DFT results

Ga3Cu2NiZrSc2 (space group Amm2) by HISS -> calculated energy band gap 0.0 eV
sulfur (space group I4/mmm) by r²SCAN+D3(BJ) -> bulk modulus B 27 GPa [experimental value: S (amorphous, glassy): bulk modulus = 7.9 GPa (273 K)]
titanium palladium germanide (TiPdGe) (space group Pnma), -0.5% axial strain in the [001] direction by r2SCAN meta-GGA -> a 6.407 angstrom, unit-cell parameter b 3.854 angstrom, unit-cell parameter c 7.517 angstrom, density 8.120 g/cm^3, average nearest-neighbor distance 2.521 angstrom, shortest bond length from Ti to its first coordination sphere 2.658 angstrom [experimental value: TiPdGe (Pnma): a = 6.371, b = 3.857, c = 7.537 Å (X-ray diffraction, on the paper's own axes)]
Ti3S2Te4 (space group P3m1) by vdW-DF-C09 -> near-Fermi-level density of states (DOS, window half-width ≈ 0.2 eV) 0.451 states/eV per atom
C26H12S8 (space group P-1) by rVV10 -> volume 13 Å^3/atom [experimental value: volume = 12.85 Å³/atom (113 K, diffraction)]
C48H20Cl4 (space group P-1), under an applied pressure of 2 GPa by SCAN+rVV10 -> volume 9 Å^3/atom [experimental value: C48H20Cl4 (P-1) at ambient pressure: volume = 10.75 Å³/atom (200 K, diffraction)]
Mo3TaSe6Te2 (space group Cm) by r²SCAN+D3(BJ) -> near-Fermi-level density of states (DOS, window half-width ≈ 0.4 eV) 0.367 states/eV per atom
C8H18N2O4 (space group C2/m), at 2 GPa by mTASK (remark: doubtful) -> electron band mass 2.47 m₀
intermetallic WPd4Ag (space group Pmmm) by EAM (force field) (remark: without LO-TO splitting) -> ω_max(Γ) 191 cm^-1
strontium magnesium oxide (Sr3MgO) (space group Pm-3m) by PET-OMat-S (machine-learned potential) -> longitudinal sound velocity vl (polycrystalline) 3.947 km/s, transverse acoustic velocity vT in polycrystalline form 2.092 km/s, Debye temperature (elastic) 223.5 K
AgLi2AsI6 (space group R-3) by HSE06 hybrid DFT -> calculated energy band gap 2.5 eV
lead lanthanum niobium oxide (PbLa2Nb2O9) (space group I4/mmm) by HSE06 hybrid DFT -> volume 14 Å^3/atom
B-tantala (space group C2/c), -1.5% axial strain in the [100] direction by r2SCAN meta-GGA -> electron band mass 1.61 m₀
Zn3MgTeSe3 (space group Cm) by DFT (PBEsol) -> formation energy from the elements -0.7 eV per atom
ZnCd2S2Se (space group I4mm) by OFR2 -> formation energy from the elements -0.6 eV per atom
intermetallic Co5Zn3 (space group Cmmm) by MACE-MPA-0 (machine-learned potential) -> minimum optical phonon frequency ω_min at the Γ point (imaginary modes negative) 63.62 cm^-1
intermetallic ZrNbCu2Sn4 (space group Cmm2), P4mm site ordering by HSE06 hybrid DFT -> near-Fermi-level density of states (DOS, window half-width ≈ 0.4 eV) 0.253 states/eV per atom
antiperovskite Co3FeN, +2.4% axial strain in the [110] direction by PBEsol+DMFT -> calculated energy band gap 0.0 eV
C6H12O6Re2S2 (space group P-1) by rVV10 (remark: doubtful) -> hole effective mass mh* harmonically averaged over directions 4.020 m₀
AgAlMo8Nb4Ti2 (space group C2/m), +1.6% axial strain in the [100] direction by MACE-MPA-0 (machine-learned potential) -> total energy per atom referenced to zero strain 1.630 meV per atom, σ_uniaxial (tensile > 0) 1.917 GPa
Ta5CN4 (space group R-3m), under an applied pressure of 4.5 GPa by r2SCAN meta-GGA -> (V − V0)/V0 -1.302 %
CaSn2O5 (space group C2/c) by v2-sregTM -> electron band mass 0.30 m₀
bismuth tungstate (space group Aea2), (001) biaxial strain, ε = -1.5% by HSE06 hybrid DFT -> calculated minimum direct band gap 3.422 eV, total energy per atom referenced to zero strain 3.740 meV per atom, ⟨σ∥⟩ (tension positive) -2.825 GPa
intermetallic Ti3NbMn4 (space group C2/m) by r2SCAN meta-GGA -> formation energy from the elements -0.1 eV per atom